DFT results

Crystal & Space group & Case & Theory & Volume [Å³/atom] & experiment \\
\hline
LiCaPb2 & F-43m & - & GGA-PBEsol & 27.6 & - \\
Cu5 Ni1 Sn2 & Pmm2, No. 25 & under uniaxial strain of +0.8% in the [010] direction & SevenNet-0 (machine-learned potential) & 14.1 & - \\
Co1 Fe3 Ni2 & C2/m, No. 12 & under uniaxial strain of +1% in the [001] direction & EAM (force field) & 11.4 & - \\
Al1 Au3 La1 Si1 & P2/m, No. 10 & under uniaxial strain of -3% in the [100] direction & GGA-PBEsol & 18.8 & - \\
Sc3InAl3N7 & I4mm & - & PET-OMat-S+D3(BJ) (machine-learned potential) & 10.3 & - \\
Al2 Ga1 In2 N5 & R3m, No. 160 & - & GGA-PBEsol & 12.6 & - \\
Ge1 Ni2 Si1 & Pmn2$_1$, No. 31 & biaxial ε$_∥$ = +1.5%, (001) plane & GGA-PBE & 13.1 & - \\
Ag1 Na7 Ni5 O10 & Cm, No. 8 & - & PBE+U & 13.6 & - \\
Ge3 N8 Si3 & Pm, No. 6 & biaxial ε$_∥$ = +0.75%, (001) plane & MACE-MPA-0 (machine-learned potential) & 11.7 & - \\
Ge2 Si1 Sn1 & R3m, No. 160 & - & GGA-PBE & 25.8 & - \\
Hf3 N4 & I$\bar{4}$3d, No. 220 & - & PET-MAD-S 1.6+D3(BJ) (machine-learned potential) & 15.3 & - \\
Cr2 K1 O4 & Pnma, No. 62 & - & PBE+U & 11.4 & - \\
Mo1 S8 V2 W1 & P$\bar{6}$m2, No. 187 & - & rev-vdW-DF2 & 17.5 & - \\
Ga2 Hf3 W3 & R32, No. 155 & biaxial ε$_∥$ = +1%, (0001) plane & GGA-PBE & 18.0 & - \\
Al1 Cu3 Ni2 & Pm, No. 6 & biaxial ε$_∥$ = -2.4%, (001) plane & PET-OMat-S (machine-learned potential) & 11.5 & - \\
β-quartz SiO$_2$ & - & under uniaxial strain of +4.5% in the [1$\bar{1}$00] direction & CHGNet 0.3.0 (machine-learned potential) & 14.2 & unstrained SiO2 (P6222): volume = 13.23 Å³/atom (diffraction) \\
Au1 C2 N2 Rb1 & R$\bar{3}$, No. 148 & - & GGA-PBE & 27.3 & Au1 C2 N2 Rb1 (C2/c): volume = 22.07 Å³/atom (diffraction) \\
Mg2 O1 S1 & P4/mmm, No. 123 & - & GGA-PBEsol & 13.8 & - \\
Co1 Cu1 & P3m1, No. 156 & biaxial ε$_∥$ = +0.5%, (0001) plane & PET-OMat-S (machine-learned potential) & 11.4 & - \\
MnCd3O4 & P4/mmm & - & MACE-MPA-0 (machine-learned potential) & 13.2 & - \\
Cd2ZnSeTe2 & P3m1 & - & Stillinger-Weber (force field) & 29.8 & - \\
Ca2 O6 Sc1 V1 & I4/m, No. 87 & biaxial ε$_∥$ = -2%, (001) plane & GGA-PBE & 11.4 & - \\
Ge1 N8 Si5 & Pm, No. 6 & biaxial ε$_∥$ = +3%, (001) plane & GFN1-xTB (tight binding) & 12.0 & - \\
Au1 Sc1 Zn2 & Fm$\bar{3}$m, No. 225 & - & GGA-PBE & 16.6 & - \\
Fe3CoPdAu & Amm2 & - & PET-OMat-S (machine-learned potential) & 13.4 & - \\
Cr3 N5 Nb2 & R$\bar{3}$m, No. 166 & at 3 GPa & LDA & 8.9 & - \\
PdAuSn8 & C222 & - & PET-MAD-S 1.6 (machine-learned potential) & 24.9 & - \\
Mg3S2Se & I-4m2 & - & GGA-PBEsol & 23.7 & - \\
C1 Ge7 Si8 & Amm2, No. 38 & under uniaxial strain of -1% in the [100] direction & GGA-PBEsol & 19.6 & - \\
Cr1 N2 Zr1 & P4/mmm, No. 123 & biaxial ε$_∥$ = +2.25%, (001) plane & LDA & 10.7 & - \\
layered LiNbO$_2$ & - & - & MACE-MPA-0 (machine-learned potential) & 10.2 & volume = 9.66 Å³/atom (diffraction) \\
N2 Ti1 Zr1 & P$\bar{6}$m2, No. 187 & biaxial ε$_∥$ = +1.5%, (0001) plane & GGA-PBEsol & 10.8 & - \\